First-principles data

compound & symmetry & system & theory & result & experimental value \\
\hline
CaRaSe$_2$ & No. 166 & - & hybrid DFT (HSE06) & theoretical smallest valence-to-conduction band gap at the same k-point 3.324 eV & - \\
Al2GaP3 & R3 & - & r2SCAN+D3(BJ) & theoretical smallest valence-to-conduction band gap at the same k-point 2.356 eV & - \\
Cs2Al2P2S & C2/m & +2% biaxial strain in the (001) plane, other dimensions held & HSE12s+SOC & theoretical smallest valence-to-conduction band gap at the same k-point 2.755 eV; E$_{strained}$ − E$_{unstrained}$ 6.097 meV per atom; mean in-plane stress (negative in compression) 1.669 GPa & - \\
Cd$_3$S$_4$Zn & No. 121 & - & DSH & theoretical smallest valence-to-conduction band gap at the same k-point 2.817 eV & - \\
Cd$_5$S$_3$Te$_2$ & No. 119 & - & DFT-LDA & theoretical smallest valence-to-conduction band gap at the same k-point 0.535 eV & - \\
CdMg$_3$Se$_4$ & No. 65 & - & hybrid DFT (HSE06) & theoretical smallest valence-to-conduction band gap at the same k-point 1.762 eV & - \\
WSSe & R3m & +1.5% biaxial strain in the (0001) plane, other dimensions held & B3LYP & theoretical smallest valence-to-conduction band gap at the same k-point 2.466 eV & WSSe (alloy, P63/mmc): optical gap = 1.77 eV (1 layer, micro-photoluminescence peak) \\
Rb2I2BrCl & Cm & +1.12% shear strain between [001] and [010] & mTASK & theoretical smallest valence-to-conduction band gap at the same k-point 3.055 eV & - \\
CaCuFTe & No. 129 & +1.5% biaxial (001) strain at constant perpendicular cell length & GW (G₀W₀@HSE06) & theoretical smallest valence-to-conduction band gap at the same k-point 2.687 eV & - \\
vacancy-ordered double perovskite cesium chloroplatinate & - & 1 GPa & DFT (PBEsol) & theoretical smallest valence-to-conduction band gap at the same k-point 1.807 eV & Cs2PtCl6 (Fm-3m) at ambient pressure: optical gap = 2.16 eV (powder) \\
InNa$_2$PS$_4$ & No. 121 & - & DD-r2SCANH & theoretical smallest valence-to-conduction band gap at the same k-point 3.759 eV & - \\
Ti2Sn3C5 & P3m1 & - & DFT (PBEsol) & theoretical smallest valence-to-conduction band gap at the same k-point 1.452 eV & - \\
Fr6H2BrCl3 & Cm & -1.5% biaxial strain in the (100) plane & hybrid DFT (HSE06) & theoretical smallest valence-to-conduction band gap at the same k-point 3.608 eV & - \\
Cs$_2$La$_2$SSe$_3$ & No. 156 & - & HSE12 & theoretical smallest valence-to-conduction band gap at the same k-point 3.650 eV & - \\
hexagonal sodium antimonide & No. 194 & 4 GPa & DFT (PBEsol) & theoretical smallest valence-to-conduction band gap at the same k-point 0.823 eV & Na3Sb (α, P63/mmc) at ambient pressure: band gap = 1.1 eV \\
vanadyl arsenate & No. 129 & - & evGW0@r2SCAN & theoretical smallest valence-to-conduction band gap at the same k-point 4.732 eV & - \\
B$_2$NP & No. 122 & - & B3PW91 & theoretical smallest valence-to-conduction band gap at the same k-point 3.804 eV & - \\
BaMg$_2$O$_3$ & No. 71 & - & QSGW & theoretical smallest valence-to-conduction band gap at the same k-point 6.612 eV & - \\
CdHg2ZnS4 & Cm & - & HISS+SOC & theoretical smallest valence-to-conduction band gap at the same k-point 1.808 eV & - \\
RbCaH2F & P4/mmm & +0.8% uniaxial strain along [100] & N12 & theoretical smallest valence-to-conduction band gap at the same k-point 3.058 eV & - \\
K$_2$SnTe$_4$Zn$_2$ & No. 12 & - & HISS & theoretical smallest valence-to-conduction band gap at the same k-point 1.518 eV; directionally averaged hole effective mass (harmonic mean) 0.533 m_e & - \\
AlGa$_2$N$_4$Sc & No. 166 & in the ScIn$_2$AlN$_4$ lattice & OFR2 & theoretical smallest valence-to-conduction band gap at the same k-point 1.724 eV & - \\
AgNO3 & R-3c & - & rSCAN & theoretical smallest valence-to-conduction band gap at the same k-point 2.489 eV & - \\
cadmium selenide & No. 160 & in the CdS lattice & hybrid DFT (HSE06) & theoretical smallest valence-to-conduction band gap at the same k-point 1.829 eV & unstrained CdSe (wurtzite, P63mc): band gap = 1.75 eV (300 K) \\